Simulation summary

As measured, ScN (Fm-3m) has a band gap of 0.9 eV. DFT-r2SCAN gives zinc-blende ScN in F-43m a calculated band gap of 2.83 eV. DFT-HSE06 predicts that RbZnP in P63/mmc has a calculated band gap of 1.40 eV. rVV10 predicts that BrI2Sc in C2/m has a calculated band gap of 1.17 eV. Experimentally, unstrained Cu2HgGeS4 (high-temperature orthorhombic, Pmn21) has a band gap of 1.6 eV. PBE0 gives stannite Cu2HgGeS4 in I-42m (-0.75% uniaxial strain along [110]) a calculated band gap of 1.90 eV. DFT-PBEsol predicts that TaWN in P4/nmm has a calculated band gap of 0.00 eV. DFT-HSE06 predicts that Al2B4Hf3 in R32 (uniaxial strain ∥ [1-100]: -0.8%) has a calculated band gap of 0.00 eV. DFT-HSE06 predicts that CuNbRu2 in P4/mmm has a calculated band gap of 0.00 eV. DFT-HSE06 predicts that CuIrLaP2 in I-4m2 has a calculated band gap of 0.00 eV. RS-DDH predicts that AlN2Sc in P3m1 (-0.8% biaxial strain parallel to (0001)) has a calculated band gap of 4.42 eV. DFT-HSE06 gives Hg3MgSeTe3 in R3m a calculated band gap of 0.42 eV. HLE17 predicts that Al2InNP2 in Imm2 (at 4 GPa) has a calculated band gap of 1.58 eV. PBEsol+DMFT predicts that GaNbO4 in P2/c has a calculated band gap of 4.46 eV. As measured, LiI (NaCl structure, Fm-3m) has a band gap of 6.1 eV. DFT-HSE06 gives zincblende lithium iodide in F-43m a calculated band gap of 5.41 eV. In the lab, AgGaSe2 (I-42d) shows a band gap of 1.83 eV. DFT-HSE06 gives chalcopyrite AGSe a calculated band gap of 1.41 eV. HSE06+D3 gives Br2Sr2Te in R-3m (uniaxial strain ∥ [0001]: +1.5%) a calculated band gap of 3.69 eV. DFT-PBEsol predicts that CuGaHg2S4 in I-42m has a calculated band gap of 0.00 eV. DFT-HSE06 predicts that Ga2LaTi2 in I4/mmm (in the unit cell of LaSc2Ga2) has a calculated band gap of 0.00 eV. HSEsol gives α-IrV in Cmmm (uniaxial strain ∥ [100]: -0.5%) a calculated band gap of 0.00 eV. LDA (VWN) predicts that AuO2Y2 in I4/mmm has a calculated band gap of 0.00 eV. In the lab, unstrained HfGe2 (Cmcm) shows a band gap of 0 eV (a metal, no gap). r²SCAN-L predicts that hafnium digermanide (HfGe2) in P6_222 (in the unit cell of TaGe2) has a calculated band gap of 0.00 eV. As measured, Cs2HfCl6 (Fm-3m) has an optical gap of 5.6 eV (powder, photoluminescence excitation maximum of the intrinsic 375 nm emission). HISS gives Cs2HfCl6 in Fm-3m a calculated band gap of 6.33 eV. HSE06+D3(BJ) predicts that Cu2S3TeV in Cm (+1.5% biaxial strain parallel to (001)) has a calculated band gap of 0.00 eV. HSE06+D3 predicts that Sn3ZnO4 in Amm2 (-3% biaxial strain in the (001) plane) has a calculated band gap of 0.99 eV. PBEsol+D3(BJ) gives B2InP2Sb in P3m1 a calculated band gap of 0.00 eV.